Calculated properties

## rhombohedral TaW<sub>2</sub>B<sub>6</sub> [R-3m], ε_[11-20] = -0.5%, uniaxial
r²SCAN+SOC results
density of states within about 0.2 eV of the Fermi level: 0.288 states/eV per atom
energy relative to the unstrained cell: 0.341 meV/atom
uniaxial stress, positive in tension: -2.488 GPa

## orthorhombic Al<sub>4</sub>PAs<sub>3</sub> [Pmm2], ε_[001] = -4.5%, uniaxial
r2SCAN results
longest distance from As to its first shell of neighbours: 2.454 Å
mean transverse strain: 1.547 %

## cubic calcium metagermanate [Pm-3m], with the lattice vectors of CaSiO<sub>3</sub>
r2SCAN results
calculated smallest direct gap: 4.832 eV

## CaTa2O6 [C2/m]
HISS results
calculated band gap: 6.6 eV
experimental value: CaTa2O6 (phase not stated): band gap 4.0 eV

## monoclinic La<sub>4</sub>S<sub>2</sub>TeSeH<sub>4</sub> [C2/m], ε<sub>biax</sub> = -0.75% in the (010) plane
SevenNet-0 (machine-learned potential) results
volume: 19 Å³/atom

## orthorhombic Hg<sub>3</sub>ZnSeTe<sub>3</sub> [Pmm2]
r2SCAN results
lowest optical phonon at the zone centre (negative if imaginary): 17.04 cm⁻¹

## trigonal HfMn<sub>2</sub>S<sub>6</sub> [P-3m1]
rVV10 results
energy of formation: -1.0 eV/atom

## hexagonal nitrogen [P6<sub>3</sub>/mmc]
rVV10 results
remark: doubtful: two programs disagree under rVV10
volume: 20 Å³/atom

## Y3RuAu2 [P4/mmm]
r2SCAN results
density of states within about 0.2 eV of the Fermi level: 0.554 states/eV per atom
Drude plasma energy (mean over directions): 4.986 eV
Drude plasma energy (in the basal plane): 4.902 eV
Drude plasma energy (along c): 5.151 eV
resistivity times mean free path, ρλ (mean over directions): 12.89 10⁻¹⁶ Ω m²
resistivity times mean free path, ρλ (in the basal plane): 13.19 10⁻¹⁶ Ω m²

## orthorhombic MgZn<sub>4</sub>SeTe<sub>4</sub> [Imm2]
PBEsol+U results
mean electron mass: 0.11 m_e

## monoclinic BiTeS<sub>2</sub> [C2]
PET-OMat-S+D3(BJ) (machine-learned potential) results
energy of formation: -0.2 eV/atom

## tetragonal iridium oxide [P4<sub>2</sub>/mnm], [100]–[001] shear strain: +3.38%
MACE-MPA-0 (machine-learned potential) results
remark: without LO-TO splitting
top optical phonon: 662 cm-1
experimental value: unstrained IrO2 (rutile, P42/mnm): highest zone-centre phonon 752 cm⁻¹ (Raman scattering)